First-principles data

With GGA-PBEsol, we obtain for K2O4PbZn [#10] (remark: without LO-TO splitting) a highest zone-center phonon frequency of 497 cm-1. With PET-MAD-S 1.6 (machine-learned potential), we obtain for FeSi-type RuSi [P213] (-1% biaxial strain in the (111) plane) (remark: without LO-TO splitting) a highest zone-center phonon frequency of 413 cm-1. Calculations on AuGa [Pnma] with MACE-MPA-0 (machine-learned potential) (remark: without LO-TO splitting) yield a highest zone-center phonon frequency of 161 cm-1. Calculations on PtTe [#160] with GGA-PBEsol (remark: without LO-TO splitting) yield a highest zone-center phonon frequency of 198 cm-1. Experiment gives PtTe (R-3m) a highest zone-centre phonon of 185.1 cm⁻¹ (film, Raman). With HSE, we obtain for CuSnY [#186] (cell parameters taken from ZrCuSn) (remark: without LO-TO splitting) a highest zone-center phonon frequency of 246 cm-1. With GGA-PBEsol, we obtain for AgF6Rb2Rh [#225] (remark: without LO-TO splitting) a highest zone-center phonon frequency of 499 cm-1. With MACE-MPA-0 (machine-learned potential), we obtain for AgLiRh4 [#47] (+2.4% [010]/[001] shear strain) (remark: without LO-TO splitting) a highest zone-center phonon frequency of 440 cm-1. With rVV10, we obtain for Sr2IrNi [R3m] (remark: without LO-TO splitting) a highest zone-center phonon frequency of 197 cm-1. Calculations on SiSSe [Ima2] (at 6 GPa) with rVV10 (remark: without LO-TO splitting) yield a highest zone-center phonon frequency of 571 cm-1. With HSE, we obtain for Pb3Se3SnTe [#160] (remark: without LO-TO splitting) a highest zone-center phonon frequency of 152 cm-1. Calculations on Gd6O12Te [#148] with r²SCAN (remark: without LO-TO splitting) yield a highest zone-center phonon frequency of 685 cm-1. Calculations on 3R-NbS2 [R3m] (+1.5% shear strain between [11-20] and [1-100]) with rVV10 (remark: without LO-TO splitting) yield a highest zone-center phonon frequency of 370 cm-1. In experiments on unstrained NbS2 (3-layer polytype, R3m), the highest zone-centre phonon is 450 cm⁻¹ (Raman spectroscopy). Calculations on Cs2F6Pb [#164] with GGA-PBEsol (remark: without LO-TO splitting) yield a highest zone-center phonon frequency of 483 cm-1. Calculations on AuTi3 [#123] (cell parameters taken from Ti3Cu) with MACE-MPA-0 (machine-learned potential) (remark: without LO-TO splitting) yield a highest zone-center phonon frequency of 303 cm-1. With PET-OMat-S (machine-learned potential), we obtain for gamma'-CMo (at 4 gigapascals) (remark: without LO-TO splitting) a highest zone-center phonon frequency of 721 cm-1. With EAM (force field), we obtain for Al3CuTi4 [#123] (remark: without LO-TO splitting) a highest zone-center phonon frequency of 288 cm-1. With HSE, we obtain for InNi2Pt3 [#123] (remark: doubtful: the run may have ended in a false, metastable or unconverged electronic or spin state; without LO-TO splitting) a highest zone-center phonon frequency of 242 cm-1. Calculations on Al2O4Sr [#40] with r²SCAN (remark: without LO-TO splitting) yield a highest zone-center phonon frequency of 933 cm-1. With DFT-LDA, we obtain for BaCdO2 [#166] (remark: without LO-TO splitting) a highest zone-center phonon frequency of 420 cm-1. Calculations on ordered Ga0.5Al1.5NAs [#156] with GGA-PBEsol (remark: without LO-TO splitting) yield a highest zone-center phonon frequency of 664 cm-1. With r²SCAN, we obtain for BaMgO8S2 [#148] (remark: without LO-TO splitting) a highest zone-center phonon frequency of 1167 cm-1. Calculations on Ga2Ir2La [#139] with GGA-PBEsol (remark: without LO-TO splitting) yield a highest zone-center phonon frequency of 250 cm-1. With PET-OMat-S (machine-learned potential), we obtain for Ag2Co3Ru3 [#156] (remark: not the ground state; without LO-TO splitting) a highest zone-center phonon frequency of 268 cm-1. Calculations on Cu2La2Sn [#65] with r²SCAN (remark: without LO-TO splitting) yield a highest zone-center phonon frequency of 158 cm-1.